Crystal	Space group	System	measured	Method	Remark	Result
Li4CoZnIn2	R3m	+1.6% biaxial strain in the (10-10) plane	-	DFT-PBEsol	-	atomic volume 15.5 Å^3/atom
Sr2NiF6	Cmce	-	-	PBE+U	-	magnetic moment per atom 0.22 μB/atom
In₃Ga₃WO₁₂	No. 146	-	-	PET-MAD-S 1.6+D3(BJ) (machine-learned potential)	-	c44 67.63 GPa; Poisson's ratio (Hill) 0.361; longitudinal acoustic velocity (polycrystalline average) 5.695 km s⁻¹; aggregate shear-wave velocity V_S 2.656 km s⁻¹; elastic-constant Debye temperature T_D 397.7 K
NbSSe	-	two-dimensional (2D) nanosheet, +1.5% in-plane uniaxial strain perpendicular to the shortest lattice vector	-	DFT-PBE	doubtful	work function 5.74 eV
ordered Hf₀.₂₅Zr₀.₂₅Ti₀.₅O₂	No. 21	+0.75% (001) biaxial strain	-	DFT-PBEsol	-	computed direct band gap 2.260 eV
LiCaN	No. 62	+1% (001) biaxial strain	-	PET-OMat-S (machine-learned potential)	-	strain energy per atom 1.217 meV/atom; mean in-plane stress σ_∥ (positive = tensile) 1.346 GPa
Rb6FeSb3	P21/m	-	-	DFT-PBE	-	unit-cell edge length a 10.80 Å; b lattice parameter 6.299 Å; c 12.45 Å; lattice parameter β (conventional cell) 102.5 deg
Hf₂Ti₂CN₃	No. 166	cell parameters taken from Hf₂Zr₂CN₃	-	DFT-r2SCAN	-	computed E_gap 0.00 eV
orthorhombic CdP₂	-	-	-	PET-MAD-S 1.6 (machine-learned potential)	-	energy relative to the P43212 phase -1.00 meV/atom
InGaN2	P-4m2	-	In0.5Ga0.5N (alloy, wurtzite, P63mc): band gap = 1.75 eV (film, 295 K, optical absorption)	B3LYP	-	computed direct band gap 1.652 eV
TaMo₇	No. 10	-	-	PBEsol+SOC	-	electronic DOS in a window of about ±0.2 eV centered on the Fermi energy 0.562 states/eV per atom
Al6SbAs5	P3m1	-	-	DFT-PBEsol	-	computed E_gap 0.51 eV
Ta₂NbTe₆	No. 8	+0.75% (100) biaxial strain	-	PBE+D3(BJ)	-	unit-cell edge length a 14.41 Å; b lattice parameter 3.626 Å; c 9.276 Å; calculated density 8.907 g/cm^3; average nearest-neighbour interatomic distance 2.741 Å; minimum distance from Nb to its nearest neighbors 2.671 Å
In₅Sn	No. 155	-	-	r2SCAN+rVV10+SOC	-	computed E_gap 0.00 eV
ordered Ge₀.₂₅Si₀.₇₅O₂	No. 71	+0.75% (001) biaxial strain	-	PET-MAD-S 1.6 (machine-learned potential)	-	strain energy per atom 2.328 meV/atom; mean in-plane stress σ_∥ (positive = tensile) 5.935 GPa
2H-Si₀.₅Ge₀.₅	-	-	-	DFT-r2SCAN	-	atomic volume 21.3 Å^3/atom
Mn₂GeO₂	-	two-dimensional (2D) nanosheet	-	DFT-PBEsol	-	work function 4.65 eV
Sr₂VNbO₆	No. 123	-	-	DFT-PBE	-	electronic DOS in a window of about ±0.2 eV centered on the Fermi energy 0.281 states/eV per atom; spin polarization near the Fermi level 52.17 %; maximum atom-resolved spin moment 1.492 μ_B
BaCuRuAs₂	No. 119	-	-	DFT-PBE	-	electronic DOS in a window of about ±0.4 eV centered on the Fermi energy 0.771 states/eV per atom
HfSiO4	I41md	on the lattice of GeSiO4	unstrained HfSiO4 (I41/amd): highest zone-centre phonon = 1022 cm⁻¹ (powder, Raman spectroscopy)	DFT (LDA)	without LO-TO splitting	top zone-centre optical mode 1132 cm⁻¹
Ni₆BSi₂	No. 189	-0.8% uniaxial strain parallel to [0001]	unstrained Ni6BSi2 (Fe2P type, P-62m): a = 6.105, c = 2.895 Å	DFT-PBEsol	-	unit-cell edge length a 6.097 Å; c 2.782 Å; calculated density 7.772 g/cm^3; average nearest-neighbour interatomic distance 2.211 Å; minimum distance from Ni to its nearest neighbors 2.045 Å; largest Ni–ligand distance in the first coordination shell 2.782 Å
SnSi₂CGe₂	No. 156	pressurized to 5 GPa	-	DFT-r2SCAN	-	atomic volume 18.6 Å^3/atom
monoclinic HfO₂	No. 14	+3% (100) biaxial strain	-	DFT-PBEsol	-	electron effective mass m* 1.16 mₑ
GaAlAs2	P3m1	-	-	DFT-r2SCAN	-	hole effective mass (harmonic mean over directions) 0.215 mₑ
ZrS₂	-	two-dimensional (2D) nanosheet, biaxial strain ε_∥ = +3%	-	PET-OMat-S+D3(BJ) (machine-learned potential)	-	strain energy per atom 21.31 meV/atom; avg. in-plane σ_2D (tension > 0) 3.043 N/m
Rb₂AgMnF₆	No. 225	+0.8% uniaxial strain parallel to [111]	-	vdW-DF-cx	-	electronic DOS in a window of about ±0.2 eV centered on the Fermi energy 0.220 states/eV per atom; spin polarization near the Fermi level 100 %; maximum atom-resolved spin moment 3.663 μ_B
In2AlP2As	P3m1	-	-	optB88-vdW	-	formation energy per atom -0.35 eV atom⁻¹
SrGa2Al2	Imm2	-	-	DFT-PBEsol	-	unit-cell edge length a 4.369 Å; b lattice parameter 4.457 Å; c 10.93 Å; calculated density 4.385 g/cm^3; average nearest-neighbour interatomic distance 2.740 Å
WO₂Cl	No. 123	-0.8% (001) biaxial strain	-	DFT-r2SCAN	-	electronic DOS in a window of about ±0.2 eV centered on the Fermi energy 0.324 states/eV per atom; average v_F 6.449 10⁵ m/s
Au₂S	No. 224	-	-	SevenNet-0+D3(BJ) (machine-learned potential)	without LO-TO splitting	top zone-centre optical mode 376 cm⁻¹
α-LiAlO₂	-	+0.8% uniaxial strain parallel to [1-100]	-	CHGNet 0.3.0+D3(BJ) (machine-learned potential)	-	softest optical mode frequency at q = 0 (negative if unstable) 261.9 cm⁻¹
AgAlSSe	R3m	+3% biaxial strain in the (0001) plane	-	DFT-PBEsol	without LO-TO splitting	top zone-centre optical mode 500 cm⁻¹